Simulation summary

DFT (PBEsol) run on Hg4SSeTe2 (Amm2) finished: shear modulus (Hill average) = 12.74 GPa, Young's modulus (Hill average) = 35.07 GPa, Poisson's ratio (Hill average) = 0.377, longitudinal speed of sound in a polycrystal = 2.856 km/s, transverse speed of sound in a polycrystal = 1.269 km/s, elastic Debye temperature = 136.2 K
AM05 run on monoclinic Sc₂PdPtZn (Cm) finished: density of states within about 0.4 eV of the Fermi level = 0.666 states/eV per atom
DFT (PBEsol) run on rhombohedral Rb₃AuSeS (R3c) finished: volume = 36 Å³/atom
DFT (PBEsol) run on tetragonal CaRhN (P4₂/mmc) finished: volume = 16 Å³/atom
DFT (PBEsol) run on CuInSnSe4 (I-4) finished: calculated band gap = 0.2 eV [experiment: CuInSnSe4 (tetragonal): band gap = 0.71 eV]
HSE06 hybrid DFT run on monoclinic Ba₃Zn₂P₄ (C2/m) (remark: doubtful: the gap is so narrow that the bands may be inverted) finished: hole mass (harmonic mean over directions) = 0.318 m_e
WC run on BC8 silicon, at 4 GPa finished: volume = 18 Å³/atom [experiment: Si (Ia-3) at ambient pressure: volume = 18.26 Å³/atom (diffraction)]
DFT (PBEsol) run on triclinic Ag₂AlBTeSe₃ (P1) finished: bulk modulus = 53 GPa